Computed values

Measurements on unstrained AsNi (niccolite, P63/mmc) find a = 3.618, c = 5.034 Å (298 K, X-ray diffraction) and a density of 7.8 g/cm³. DFT-PBEsol predicts that niccolite (AsNi) (ε_biax = +2% in the (11-20) plane) has a lattice constant a of 3.632 Å, a lattice constant c of 5.040 Å, a density of 7.882 g/cm³, a mean distance to the nearest neighbour of 2.424 Å, a shortest distance from Ni to its first shell of neighbours of 2.424 Å and a longest distance from Ni to its first shell of neighbours of 2.520 Å.

Experiment gives SiO2 (hexagonal quartz-like) at ambient pressure a density of 2.65 g/cm³. Experiment gives SiO2 (β-cristobalite, I-42d) at ambient pressure a = 5.07, c = 7.17 Å. DFT-PBEsol gives beta-cristobalite SiO2 (space group I-42d) (at 4 GPa) a lattice constant a of 4.639 Å, a lattice constant c of 7.295 Å, a density of 2.542 g/cm³, a mean distance to the nearest neighbour of 1.620 Å, a shortest distance from Si to its first shell of neighbours of 1.620 Å and a longest distance from Si to its first shell of neighbours of 1.620 Å.

Measurements on Al4C3 (D7_1 type, R-3m) at ambient pressure find a = 3.33, c = 24.98 Å. Measurements on Al4C3 (hexagonal, R-3m) at ambient pressure find a density of 2.95 g/cm³ (298 K). DFT-PBEsol gives rhombohedral Al4C3 (under 10 GPa pressure) a lattice constant a of 3.280 Å, a lattice constant c of 24.51 Å, a density of 3.139 g/cm³, a mean distance to the nearest neighbour of 1.932 Å, a shortest distance from Al to its first shell of neighbours of 1.888 Å and a longest distance from Al to its first shell of neighbours of 2.129 Å.

Measurements on LuO4P (I41/amd) at ambient pressure find a = 6.792, c = 5.954 Å (diffraction) and a density of 6.5 g/cm³ (single crystal, Ce-activated). DFT-PBEsol predicts that xenotime-type LuO4P (under 12 GPa pressure) has a lattice constant a of 6.623 Å, a lattice constant c of 5.870 Å, a density of 6.963 g/cm³, a mean distance to the nearest neighbour of 1.639 Å, a shortest distance from O to its first shell of neighbours of 1.532 Å and a longest distance from O to its first shell of neighbours of 1.532 Å.

Measurements on SZn (2H, P63mc) at ambient pressure find a = 3.819, c = 6.246 Å. Measurements on SZn (wurtzite 2H, P63mc) at ambient pressure find a density of 4.09 g/cm³ (X-ray density). DFT-PBEsol predicts that wurtzite SZn (space group P63mc, no. 186) (under 5 GPa pressure) has a lattice constant a of 3.711 Å, a lattice constant c of 6.104 Å, a density of 4.446 g/cm³, a mean distance to the nearest neighbour of 2.278 Å, a shortest distance from S to its first shell of neighbours of 2.278 Å and a longest distance from S to its first shell of neighbours of 2.279 Å.

Experiment gives CaMg2Sb2 (P-3m1) a = 4.66, c = 7.58 Å (CaAl2Si2 type, trigonal, literature diffraction) and a density of 3.95 g/cm³ (Al2CaSi2 type, direct density measurement). DFT-PBEsol gives CaMg2Sb2 (space group P-3m1, no. 164) a lattice constant a of 4.642 Å, a lattice constant c of 7.463 Å, a density of 3.960 g/cm³, a mean distance to the nearest neighbour of 2.920 Å, a shortest distance from Sb to its first shell of neighbours of 2.843 Å and a longest distance from Sb to its first shell of neighbours of 3.230 Å.

In the lab, unstrained CuGaO2 (R-3m) shows a density of 6.034 g/cm³ (X-ray). In the lab, unstrained CuGaO2 (delafossite, R-3m) shows a = 2.977, c = 17.171 Å. DFT-PBEsol predicts that 3R-CuGaO2 (ε_biax = +1.2% in the (0001) plane) has a lattice constant a of 3.009 Å, a lattice constant c of 17.05 Å, a density of 6.155 g/cm³, a mean distance to the nearest neighbour of 1.883 Å, a shortest distance from Ga to its first shell of neighbours of 2.004 Å and a longest distance from Ga to its first shell of neighbours of 2.004 Å.

When Lu (P63/mmc) is measured, a = 3.503 Å and the density is 9.84 g/cm³ (hcp). DFT-PBEsol predicts that hcp Lu has a lattice constant a of 3.447 Å, a lattice constant c of 5.345 Å, a density of 10.56 g/cm³, a mean distance to the nearest neighbour of 3.332 Å, a shortest distance from Lu to its first shell of neighbours of 3.332 Å and a longest distance from Lu to its first shell of neighbours of 3.447 Å.

In experiments on unstrained BaCu2S2 (I4/mmm), a = 3.91 Å. DFT-PBEsol gives BaCu2S2 (space group I4/mmm, no. 139) (ε_biax = +1% in the (001) plane) a lattice constant a of 3.878 Å, a lattice constant c of 12.30 Å, a density of 5.897 g/cm³, a mean distance to the nearest neighbour of 2.542 Å, a shortest distance from Cu to its first shell of neighbours of 2.369 Å and a longest distance from Cu to its first shell of neighbours of 2.369 Å.

Experimentally, YBi (Fm-3m) has a = 6.256 Å (NaCl type). DFT-PBEsol gives rock-salt YBi (space group Fm-3m) a lattice constant a of 6.237 Å, a density of 8.156 g/cm³, a mean distance to the nearest neighbour of 3.118 Å and a mean distance from Bi to its 6 nearest neighbours of 3.118 Å.

Experiment gives unstrained Br4K2Pt (P4/mmm) a = 7.35, c = 4.326 Å (cell quoted from ICSD 6063). DFT-r2SCAN gives Br4K2Pt (space group P4/mmm, no. 123) (ε_biax = +2% in the (001) plane) a lattice constant a of 7.555 Å, a lattice constant c of 4.283 Å, a density of 4.027 g/cm³, a mean distance to the nearest neighbour of 2.736 Å, a shortest distance from K to its first shell of neighbours of 3.430 Å and a longest distance from K to its first shell of neighbours of 3.430 Å.

In experiments on unstrained NiSb (NiAs type, P63/mmc), a = 3.94, c = 5.14 Å. In experiments on unstrained NiSb (breithauptite, P63/mmc), the density is 8.74 g/cm³ (X-ray density). DFT-PBEsol gives breithauptite (NiSb) (uniaxial strain ε = -3% along [0001]) a lattice constant a of 3.953 Å, a lattice constant c of 4.920 Å, a density of 9.002 g/cm³, a mean distance to the nearest neighbour of 2.526 Å, a shortest distance from Sb to its first shell of neighbours of 2.593 Å and a longest distance from Sb to its first shell of neighbours of 2.593 Å.

Measurements on Li2O3Si (Cmc21) find a = 9.394, b = 5.404, c = 4.649 Å (298 K, diffraction, on the paper's own axes) and a density of 2.52 g/cm³. DFT-PBEsol predicts that Li2O3Si (space group Cmc21, no. 36) has a lattice constant a of 9.391 Å, a lattice constant b of 5.383 Å, a lattice constant c of 4.666 Å, a density of 2.534 g/cm³ and a mean distance to the nearest neighbour of 1.726 Å.

Experiment gives unstrained NaBr (Fm-3m) a = 5.973 Å (299 K, X-ray diffraction). Experiment gives unstrained NaBr (cubic, Fm-3m) a density of 3.203 g/cm³ (298 K). DFT-r2SCAN gives rock-salt NaBr (space group Fm-3m) (+2% biaxial strain in the (111) plane) a lattice constant a of 5.980 Å, a density of 3.199 g/cm³, a mean distance to the nearest neighbour of 2.990 Å, a shortest distance from Na to its first shell of neighbours of 2.990 Å, a longest distance from Na to its first shell of neighbours of 2.990 Å and a strain normal to the (111) plane of -1.617 %.

DFT-PBEsol gives AlAsInP (space group P3m1, no. 156) (ε_biax = -1.2% in the (0001) plane) a lattice constant a of 4.030 Å, a lattice constant c of 6.737 Å, a density of 4.341 g/cm³, a mean distance to the nearest neighbour of 2.425 Å, a shortest distance from As to its first shell of neighbours of 2.463 Å and a longest distance from As to its first shell of neighbours of 2.627 Å.

Experimentally, unstrained Ti2CGe (P63/mmc) has a = 3.079 Å (powder) and a density of 5.68 g/cm³ (theoretical density from lattice parameters). DFT-PBEsol gives Ti2CGe MAX phase (space group P63/mmc) (+1.5% uniaxial strain along [0001]) a lattice constant a of 3.041 Å, a lattice constant c of 13.08 Å, a density of 5.719 g/cm³, a mean distance to the nearest neighbour of 2.265 Å, a shortest distance from Ti to its first shell of neighbours of 2.105 Å and a longest distance from Ti to its first shell of neighbours of 2.105 Å.

When Au (Fm-3m) at ambient pressure is measured, the density is 19.3 g/cm³ (pure). When Au (fcc, Fm-3m) at ambient pressure is measured, a = 4.079 Å (298 K, X-ray diffraction). DFT-PBEsol predicts that Au (space group Fm-3m, no. 225) (under 1.5 GPa pressure) has a lattice constant a of 4.068 Å, a density of 19.43 g/cm³, a mean distance to the nearest neighbour of 2.877 Å, a shortest distance from Au to its first shell of neighbours of 2.877 Å, a longest distance from Au to its first shell of neighbours of 2.877 Å and a change in volume of -0.820 %.

Experimentally, RuSi (Pm-3m) has a = 2.909 Å (CsCl type) and a density of 8.5 g/cm³ (β, B2). DFT-PBEsol gives B2 RuSi a lattice constant a of 2.910 Å, a density of 8.701 g/cm³ and a mean distance to the nearest neighbour of 2.520 Å.

As measured, HfNiSn (AgAsMg type, F-43m) at ambient pressure has a density of 10.5 g/cm³ (powder, X-ray density). As measured, HfNiSn (F-43m) at ambient pressure has a = 6.083 Å (quoted from Jeitschko). DFT-PBEsol gives half-Heusler HfNiSn (under 4 GPa pressure) a lattice constant a of 5.980 Å, a density of 11.05 g/cm³, a mean distance to the nearest neighbour of 2.590 Å, a shortest distance from Hf to its first shell of neighbours of 2.590 Å, a longest distance from Hf to its first shell of neighbours of 2.590 Å and a change in volume of -2.635 %.

Experiment gives unstrained Ba2N (R-3m) a = 4.029, c = 22.425 Å (293 K). DFT-PBEsol predicts that Ba2N (space group R-3m, no. 166) (ε_biax = +3% in the (0001) plane) has a lattice constant a of 4.046 Å, a lattice constant c of 22.23 Å, a density of 4.564 g/cm³, a mean distance to the nearest neighbour of 2.749 Å, a shortest distance from Ba to its first shell of neighbours of 2.749 Å and a longest distance from Ba to its first shell of neighbours of 2.749 Å.

When Pd3Sn (Pm-3m) is measured, a = 3.976 Å (L1_2). DFT-PBEsol gives Cu3Au-type Pd3Sn a lattice constant a of 3.975 Å, a density of 11.58 g/cm³ and a mean distance to the nearest neighbour of 2.810 Å.

Measurements on IIn (Cmcm) find a = 4.763, b = 12.781, c = 4.909 Å (diffraction, on the paper's own axes) and a density of 5.32 g/cm³. DFT-r2SCAN predicts that IIn (space group Cmcm, no. 63) has a lattice constant a of 4.878 Å, a lattice constant b of 12.87 Å, a lattice constant c of 4.812 Å, a density of 5.314 g/cm³ and a mean distance to the nearest neighbour of 3.222 Å.

As measured, Al2O4Zn (Fd-3m) has a = 8.086 Å (spinel, X-ray diffraction) and a density of 4.55 g/cm³ (gahnite). DFT-PBEsol predicts that gahnite (Al2O4Zn) has a lattice constant a of 8.098 Å, a density of 4.586 g/cm³ and a mean distance to the nearest neighbour of 1.923 Å.

DFT-PBEsol predicts that AlInO3 (space group R3m, no. 160) (ε_biax = -1.2% in the (0001) plane) has a lattice constant a of 3.204 Å, a lattice constant c of 18.11 Å, a density of 5.875 g/cm³, a mean distance to the nearest neighbour of 1.931 Å, a shortest distance from In to its first shell of neighbours of 2.152 Å and a longest distance from In to its first shell of neighbours of 2.168 Å.

As measured, Rb2Te (Fm-3m) has a = 8.49 Å (powder). As measured, Rb2Te (phase not stated) has a density of 3.62 g/cm³ (pycnometric). DFT-r2SCAN gives antifluorite Rb2Te (space group Fm-3m, no. 225) a lattice constant a of 8.558 Å, a density of 3.164 g/cm³, a mean distance to the nearest neighbour of 3.706 Å, a shortest distance from Rb to its first shell of neighbours of 3.706 Å and a longest distance from Rb to its first shell of neighbours of 3.706 Å.

DFT-PBEsol predicts that Al2GaP3 (space group Imm2, no. 44) has a lattice constant a of 3.863 Å, a lattice constant b of 11.59 Å, a lattice constant c of 5.459 Å, a density of 2.945 g/cm³ and a mean distance to the nearest neighbour of 2.362 Å.

DFT-r2SCAN predicts that CSi2Sn (space group Fmm2, no. 42) (uniaxial strain ε = +1% along [001]) has a lattice constant a of 3.670 Å, a lattice constant b of 8.925 Å, a lattice constant c of 9.160 Å, a density of 4.137 g/cm³, a mean distance to the nearest neighbour of 1.997 Å and a shortest distance from C to its first shell of neighbours of 1.920 Å.

DFT-PBEsol predicts that SrGaGeH (space group P3m1) (+0.5% biaxial strain in the (0001) plane) has a lattice constant a of 4.219 Å, a lattice constant c of 4.840 Å, a density of 5.141 g/cm³, a mean distance to the nearest neighbour of 2.115 Å, a shortest distance from H to its first shell of neighbours of 1.745 Å and a longest distance from H to its first shell of neighbours of 1.745 Å.

DFT-PBEsol predicts that half-Heusler GeHfPt (space group F-43m, no. 216) has a lattice constant a of 6.113 Å, a density of 12.98 g/cm³, a mean distance to the nearest neighbour of 2.647 Å, a shortest distance from Pt to its first shell of neighbours of 2.647 Å and a longest distance from Pt to its first shell of neighbours of 2.647 Å.

As measured, AlTi (P4/mmm) has a density of 3.9 g/cm³. DFT-PBEsol predicts that AlTi (space group P-3m1, no. 164) has a lattice constant a of 2.924 Å, a lattice constant c of 8.877 Å, a density of 3.781 g/cm³ and a mean distance to the nearest neighbour of 2.773 Å.

Experiment gives N3Na (R-3m) a = 3.646, c = 15.214 Å (F5_1, trigonal) and a density of 1.846 g/cm³ (F5_1, trigonal). DFT-PBEsol gives N3Na (space group R-3m, no. 166) a lattice constant a of 3.643 Å, a lattice constant c of 15.28 Å, a density of 1.843 g/cm³ and a mean distance to the nearest neighbour of 1.513 Å.

When MgO3Si (R-3) is measured, a = 4.736, c = 13.55 Å (akimotoite (ilmenite type), 298 K) and the density is 3.81 g/cm³ (ilmenite type, from unit cell). DFT-PBEsol predicts that ilmenite-type MgO3Si has a lattice constant a of 4.748 Å, a lattice constant c of 13.58 Å, a density of 3.773 g/cm³ and a mean distance to the nearest neighbour of 1.818 Å.